Computed values

* TiTaVSi6 (P2), under biaxial strain of +2% in the (100) plane: MS2 density of states within about 0.2 eV of the Fermi energy 0.305 states/eV per atom
* alpha-WO3 (P4/nmm), +4.5% [001]/[110] shear strain: PBE nearest-neighbor distance averaged over all atoms 1.841 Å, longest W–X distance (X = first-shell neighbor) 1.916 Å
* α-CaF2, +1.5% [110] uniaxial strain: PET-OMAD-S (machine-learned potential) (remark: without LO-TO splitting) top zone-centre optical mode 318 cm^-1 [experiment: unstrained CaF2 (fluorite, Fm-3m): highest zone-centre phonon 320 cm⁻¹ (Raman spectroscopy)]
* SbBiN2O (Cc), +5.4% [010]/[001] shear strain: PBEsol E_strain 3.640 meV atom⁻¹, stress in shear 1.219 GPa